First-principles data

With DFT (PBE), we obtain for ZrAl2PbO6 [P4/mmm, no. 123] (at 8 GPa) a calculated VBM–CBM gap of 1.82 eV.

Calculations on FeMnO3 [R3c, no. 161] (at 12 GPa) with PET-OMat-S (machine-learned potential) yield a V/N of 10.0 Å3/atom.

Calculations on InScO3 [R32, no. 155] (-1.5% biaxial strain in the (0001) plane) with PBEsol0 yield a calculated smallest direct gap of 5.387 eV.

Experimentally, ZnGeN2 (Pna21) has a highest zone-centre phonon of 785.9 cm⁻¹ (single crystal, polarized micro-Raman). With PET-OMat-S (machine-learned potential), we obtain for ZnGeN2 [R3m] (remark: without LO-TO splitting) a top zone-centre optical mode of 732 cm-1.

Calculations on ordered BaHf0.5Zr0.5O3 [Fm-3m, no. 225] with SevenNet-l3i5 (machine-learned potential) yield a V/N of 15.1 Å3/atom.

With DFT (PBEsol), we obtain for SnPbSeTe [R3m, no. 160] (-2.4% biaxial strain in the (0001) plane) (remark: without LO-TO splitting) a top zone-centre optical mode of 126 cm-1.

With DFT-LDA, we obtain for Ge2BiSbSe5 [R3m] (remark: doubtful: it includes the strain energy of another functional's geometry) an enthalpy of formation of -0.23 eV atom⁻¹.

Measurements on ZnSe (F-43m) find a volume of 22.55 Å³/atom (diffraction). Calculations on zinc selenide (ZnSe) [P4/nmm, no. 129] with PBE+D3(BJ) yield a V/N of 21.4 Å3/atom.